First-principles data

With WC, we obtain for TaCuSn (P63/mmc) a DOS near E_F (about ±0.2 eV) of 0.830 states/eV per atom.
With mTASK, we obtain for orthorhombic tungsten diphosphide a DOS near E_F (about ±0.2 eV) of 0.152 states/eV per atom.
Calculations on Ag4Zn2InGa (Cmmm) with r²SCAN yield a DOS near E_F (about ±0.2 eV) of 0.276 states/eV per atom.
Calculations on Al3Ru2 (P-3m1, no. 164) (with the lattice vectors of Al3Ni2) with AM05 yield a DOS near E_F (about ±0.2 eV) of 0.272 states/eV per atom.
With r²SCAN, we obtain for Co2HfZnZr (Imm2, no. 44) a DOS near E_F (about ±0.2 eV) of 0.841 states/eV per atom.
Calculations on LaAu (Cmcm) (on the lattice of LaNi) with HSE06 yield a DOS near E_F (about ±0.2 eV) of 0.488 states/eV per atom and an average v_F of 5.811 10⁵ m/s.
Calculations on Mn2N (dimanganese nitride) (P63/mmc, no. 194) (under 2 GPa pressure) with PBEsol yield a DOS near E_F (about ±0.2 eV) of 0.849 states/eV per atom.
With r²SCAN+SOC, we obtain for CaPdCuGa (R3m) a DOS near E_F (about ±0.2 eV) of 0.427 states/eV per atom and an average v_F of 7.796 10⁵ m/s.
With PBEsol+SOC, we obtain for full-Heusler Co2ScSn a DOS near E_F (about ±0.2 eV) of 0.393 states/eV per atom, a largest local spin magnetic moment μ_spin of 0.638 μB and a largest single-atom μ_orb (magnitude) of 0.029 μB. Measurements on it find an ordered moment of 0.55 μB (for Co, magnetization at 5 K).
With PBEsol, we obtain for CaPdSn (P4/nmm, no. 129) a DOS near E_F (about ±0.2 eV) of 0.626 states/eV per atom, an isotropic shear modulus μ (Hill approximation) of 20.08 GPa, a polycrystalline Young's modulus (Hill) of 53.83 GPa, an elastic tensor component C11 of 90.49 GPa, an elastic tensor component C12 of 30.58 GPa and an elastic tensor component C13 of 41.66 GPa.
Calculations on Ru2PtNi (Cmmm) (+0.8% biaxial strain in the (100) plane) with r²SCAN yield a DOS near E_F (about ±0.2 eV) of 1.412 states/eV per atom, an average v_F of 3.740 10⁵ m/s, a Drude plasma energy ħω_p averaged over directions of 7.587 eV, a direction-averaged ρλ of 4.240 10⁻¹⁶ Ω m², a strain energy of 2.357 meV per atom and an average in-plane stress (tensile positive) of 3.410 GPa.
With PBEsol, we obtain for Ti2SiSn (I-4m2) (on the lattice of Ti2AlSn) a DOS near E_F (about ±0.2 eV) of 0.837 states/eV per atom, an average v_F of 3.005 10⁵ m/s, a Drude plasma energy ħω_p averaged over directions of 3.871 eV, a free-carrier plasma energy in the ab plane of 3.728 eV, a free-carrier plasma energy in the c direction of 4.142 eV and a direction-averaged ρλ of 12.96 10⁻¹⁶ Ω m².
With PBEsol, we obtain for FeNi2S4 (C2/m) (remark: doubtful: it relaxed to a cell whose proportions differ from the given one's by over 8%) a DOS near E_F (about ±0.2 eV) of 0.725 states/eV per atom, a spin polarisation near the Fermi level of -18.06 % and a largest local spin magnetic moment μ_spin of 0.385 μB.
Calculations on AlCuPdZr (F-43m, no. 216) with HSE03 yield a DOS near E_F (about ±0.2 eV) of 0.302 states/eV per atom and an average v_F of 5.290 10⁵ m/s.
With LDA, we obtain for In6Ir (P4/mmm, no. 123) (-1.5% biaxial strain parallel to (110)) a DOS near E_F (about ±0.2 eV) of 0.458 states/eV per atom.
Calculations on MgHfCu4Zn2 (P4/mmm) with r²SCAN+SOC yield a DOS near E_F (about ±0.2 eV) of 0.334 states/eV per atom.
With LDA, we obtain for L12 GeMn3 a DOS near E_F (about ±0.2 eV) of 1.492 states/eV per atom, an average v_F of 1.351 10⁵ m/s, a spin polarisation near the Fermi level of -30.62 % and a largest local spin magnetic moment μ_spin of 2.265 μB. In experiments on it, the ordered moment is 0.87 μB (powder, for Mn, saturation magnetisation per Mn).
Calculations on Co2InZn (P4/mmm, no. 123) with PBEsol yield a DOS near E_F (about ±0.2 eV) of 0.758 states/eV per atom, an average v_F of 2.844 10⁵ m/s, an isotropic shear modulus μ (Hill approximation) of 78.57 GPa, a polycrystalline Young's modulus (Hill) of 203.8 GPa, a Poisson's ratio (Hill) of 0.297 and a v_L (polycrystal) of 5.340 km/s.
Calculations on AtO2Sb (Cmcm, no. 63) (+1% biaxial strain parallel to (001)) with r²SCAN+D3(BJ) (remark: doubtful) yield a DOS near E_F (about ±0.2 eV) of 0.339 states/eV per atom.
Calculations on Ga2YZn2 (I4/mmm, no. 139) (under 4.5 GPa pressure) with HSE06 yield a DOS near E_F (about ±0.2 eV) of 0.153 states/eV per atom.
Calculations on AlNb6Sn (Pm-3, no. 200) with LDA yield a DOS near E_F (about ±0.2 eV) of 1.381 states/eV per atom.
Calculations on FeHfInIr (F-43m, no. 216) with TM yield a DOS near E_F (about ±0.2 eV) of 0.185 states/eV per atom and an average v_F of 2.231 10⁵ m/s.
Calculations on Au4PdSn (C2/m, no. 12) with r²SCAN yield a DOS near E_F (about ±0.2 eV) of 0.319 states/eV per atom.
With r²SCAN-L, we obtain for Ga2Ni2Sn (P-3m1, no. 164) ((0001)-plane biaxial strain: -4.5%, cell clamped out of plane) a DOS near E_F (about ±0.2 eV) of 0.242 states/eV per atom, a strain energy of 58.92 meV per atom and an average in-plane stress (tensile positive) of -14.41 GPa.
With r²SCAN, we obtain for δ-AuSn (P63/mmc) (-2.4% biaxial strain in the (0001) plane) a DOS near E_F (about ±0.2 eV) of 0.329 states/eV per atom, an average v_F of 11.71 10⁵ m/s and an average in-plane stress (tensile positive) of -3.842 GPa.
Calculations on Rh3Cd2Sb (P-3m1) (on the lattice of Rh3Zn2Sb) with r²SCAN+D3(BJ)-ATM+SOC yield a DOS near E_F (about ±0.2 eV) of 0.542 states/eV per atom.
Calculations on ZrCoGe2Si2 (R3m) (on the lattice of TiCoGe2Si2) with PBEsol yield a DOS near E_F (about ±0.2 eV) of 0.267 states/eV per atom, a Drude plasma energy ħω_p averaged over directions of 4.022 eV, a free-carrier plasma energy in the ab plane of 3.800 eV, a free-carrier plasma energy in the c direction of 4.433 eV, a direction-averaged ρλ of 18.51 10⁻¹⁶ Ω m² and an in-plane ρλ product of 20.43 10⁻¹⁶ Ω m².
With BLYP, we obtain for NbSiBi (P4/nmm) a DOS near E_F (about ±0.2 eV) of 0.401 states/eV per atom.
With LDA, we obtain for Ca2P (I41/amd) a DOS near E_F (about ±0.2 eV) of 0.926 states/eV per atom.
With vdW-DF3-opt1, we obtain for P2Sn2TiZr (P4mm, no. 99) a DOS near E_F (about ±0.2 eV) of 0.511 states/eV per atom.
Calculations on BiCu4 (I4/m, no. 87) with HSE06 yield a DOS near E_F (about ±0.2 eV) of 0.233 states/eV per atom, an elastic tensor component C11 of 110.2 GPa, an elastic tensor component C12 of 65.84 GPa, an elastic tensor component C13 of 86.12 GPa, an elastic tensor component C33 of 93.52 GPa and an elastic tensor component C44 of 27.04 GPa.
With r²SCAN, we obtain for AgCu2 (P4/nmm, no. 129) (with the lattice vectors of Cu2Sn) a DOS near E_F (about ±0.2 eV) of 0.271 states/eV per atom, a Drude plasma energy ħω_p averaged over directions of 7.666 eV, a free-carrier plasma energy in the ab plane of 7.594 eV, a free-carrier plasma energy in the c direction of 7.809 eV, a direction-averaged ρλ of 9.560 10⁻¹⁶ Ω m² and an in-plane ρλ product of 9.663 10⁻¹⁶ Ω m².